DFT results

NiRuAl2 (space group Fm-3m) by DFT-r2SCAN → volume per atom 12.6 Å^3/atom
V (space group Im-3m), +1.5% uniaxial strain along [001] by MEAM (force field) → ΔE vs. the undeformed cell 1.431 meV atom⁻¹, stress along the uniaxial loading direction (positive for tension) 2.177 GPa
NaCl-type BaO, at 6 GPa by DFT (LDA) → calculated lowest direct bandgap 1.466 eV [experiment: BaO (NaCl type, Fm-3m) at ambient pressure: smallest direct gap = 3.98 eV (single crystal, 2 K, direct gap at X point)]
HfTiN2 (space group P-6m2), on the lattice of HfZrN2 by PET-OMAD-S (machine-learned potential) → softest optical mode frequency at q = 0 (negative if unstable) 138.7 1/cm
zinc blende AlP (space group F4̄3m), at 4 GPa by WC → electron band mass 0.31 m0
Al₃P₂As (space group I4̄m2) by PET-OMat-S (machine-learned potential) → heat of formation -0.57 eV atom⁻¹
zinc-blende CdS (space group F-43m), at 4 GPa by DFT-PBEsol → elastic stiffness c44 22.56 GPa, Hill-averaged Poisson ratio 0.414, longitudinal wave velocity of the polycrystalline aggregate 4.391 km/s, vt (polycrystal) 1.680 km/s, θD from elastic constants 198.6 K [experiment: CdS (P63mc) at ambient pressure: longitudinal speed of sound = 4.5 km/s (300 K), transverse speed of sound = 1.79 km/s; CdS (hexagonal, P63mc) at ambient pressure: Poisson's ratio = 0.38 (polycrystal, 293 K); CdS (wurtzite, P63mc) at ambient pressure: Debye temperature = 220 K]
NbWMo₂ (space group Fm3̄m) by DFT-PBEsol → heat of formation -0.11 eV atom⁻¹
HfSiC₂ (space group R3m), -1.2% biaxial strain in the (0001) plane by DFT-PBEsol (remark: doubtful) → direction-averaged hole mass mh (harmonic mean) 1.151 m0
omega-phase Ti by DFT-PBE → volume per atom 17.1 Å^3/atom [experiment: Ti (P63/mmc): volume = 17.64 Å³/atom (diffraction)]
ordered Na₀.₇₅Li₀.₂₅Br (space group Pm3̄m) by DFT-PBEsol → bulk elastic modulus 23 GPa
ilmenite-type NaNbO₃ (space group R3̄) by PET-OMAD-S (machine-learned potential) → modulus of rigidity (Hill average) 38.30 GPa, aggregate Young's modulus Y (VRH) 98.96 GPa, elastic stiffness c11 192.7 GPa, elastic stiffness c12 96.01 GPa, elastic stiffness c13 30.65 GPa, elastic stiffness c33 91.94 GPa
WMoAgAl₅ (space group P4/mmm) by DFT-PBE → volume per atom 15.6 Å^3/atom
NaInO2 (space group R-3m), -1.5% uniaxial strain along [0001] by GLLB-SC → electron band mass 0.37 m0
gamma-TiAl by DFT-PBE → density of states within about 0.2 eV of the Fermi energy 0.897 states/eV per atom, average Fermi velocity 3.699 10⁵ m/s
ordered Cd₀.₅Zn₀.₅Te (space group R3m) by Stillinger-Weber (force field) → volume per atom 31.0 Å^3/atom
Hf2ZrTiN4 (space group I4/mmm) by optB86b-vdW → calculated band-gap energy 0.00 eV
hcp K (space group P6₃/mmc) by DFT-PBEsol (remark: without LO-TO splitting) → maximum zone-center phonon frequency (no LO-TO splitting) 78 1/cm
CsCl-type ZrRu by DFT-PBEsol (remark: without LO-TO splitting) → maximum zone-center phonon frequency (no LO-TO splitting) 191 1/cm
w-AlN by PBEsol on HSE06 bands with spin–orbit coupling → 300 K electron mobility averaged over x, y and z 794.8 cm2/V·s, basal-plane component of the electron mobility tensor at 300 K 917.5 cm2/V·s, c-axis electron mobility μn (300 K) 549.3 cm2/V·s, direction-averaged hole drift mobility at 300 K 68.89 cm2/V·s, hole mobility in the ab plane at 300 K 26.64 cm2/V·s, hole drift mobility μp (∥ c, T = 300 K) 153.4 cm2/V·s [experiment: electron mobility = 426 cm²/(V s), hole mobility = 14 cm²/(V s) (wurtzite, 300 K, intrinsic), hole mobility = 14 cm²/(V s) (wurtzite, highest value)]
Mo6SiGe (space group Pm-3) by DFT (LDA) → volume per atom 14.3 Å^3/atom
cubic ZnTe by WC → direction-averaged hole mass mh (harmonic mean) 0.179 m0 [experiment: hole mass = 0.65 m_e (298 K)]
CuPt-ordered GaAlAs2 (space group R3m) by vdW-DF-cx → calculated band-gap energy 0.84 eV
CrSi₂ (space group P6₄22) by DFT-PBE → calculated band-gap energy 0.35 eV [experiment: band gap = 0.35 eV (C40 hexagonal, indirect)]
ZnGeN₂ (space group R3̄m), +2.4% biaxial strain in the (0001) plane by HSE06@PBE → calculated band-gap energy 1.57 eV [experiment: unstrained ZnGeN2 (Pna21): band gap = 3.3 eV (approximate value)]
wurtzite ZnO (space group P6₃mc), at 12 GPa by DFT-PBEsol → unit-cell parameter a 3.157 Å, c-axis length 5.096 Å, mass density 6.144 g/cm3, avg. NN distance rNN 1.924 Å, min. Zn–1NN distance 1.924 Å, maximum first-shell Zn–neighbour separation r_max 1.931 Å [experiment: ZnO (wurtzite, P63mc) at ambient pressure: a = 3.249, c = 5.207 Å (300 K); ZnO (zincite, P63mc) at ambient pressure: density = 5.68 g/cm³ (from specific gravity)]
Be (space group P6₃/mmc), at 1.5 GPa by DFT-PBE → density of states within about 0.2 eV of the Fermi energy 0.059 states/eV per atom
hcp Re, -2.4% biaxial strain in the (0001) plane by DFT-PBE → softest optical mode frequency at q = 0 (negative if unstable) 108.1 1/cm
MgAu (space group P4/nmm), on the lattice of TiAu by DFT-r2SCAN → density of states within about 0.2 eV of the Fermi energy 0.297 states/eV per atom, average Fermi velocity 10.03 10⁵ m/s, orientationally averaged unscreened plasma frequency 8.047 eV, in-plane Drude plasma frequency 8.291 eV, c-axis Drude plasma frequency 7.535 eV, ρ × λ (directional average) 9.192 10⁻¹⁶ Ω m²
WMoGeSi (space group Pmm2) by DFT-PBEsol → density of states within about 0.2 eV of the Fermi energy 0.361 states/eV per atom, average Fermi velocity 4.117 10⁵ m/s, modulus of rigidity (Hill average) 107.4 GPa, aggregate Young's modulus Y (VRH) 275.9 GPa, orientationally averaged unscreened plasma frequency 3.423 eV, ρ × λ (directional average) 19.35 10⁻¹⁶ Ω m²
BeZnSe₂ (space group R3m), +1.5% biaxial strain in the (0001) plane by DFT-PBEsol → out-of-plane strain normal to (0001) -0.784 %
zinc blende InP (space group F4̄3m), -2% uniaxial strain along [111] by PET-OMat-S+D3(BJ) (machine-learned potential) → softest optical mode frequency at q = 0 (negative if unstable) 299.8 1/cm